C26H20N2O4S4 (C2/c): theory against experiment

Volume. Measurements give 11.32 Å³/atom (293 K, diffraction). Calculations give 10.7 Å³/atom with rVV10 and 10.73 Å³/atom with r²SCAN+D3(BJ).